We ran r2SCAN+rVV10 on As1 Cu2 S6 (Pnnm) and found that its calculated band gap is 0.00 eV.
When RhTeCl (C2/m) is calculated with HSE, the calculated band gap is 1.66 eV. Measurements on RhTeCl (C2/m) find a band gap of 0.7 eV (295 K, transmission EELS excitation onset).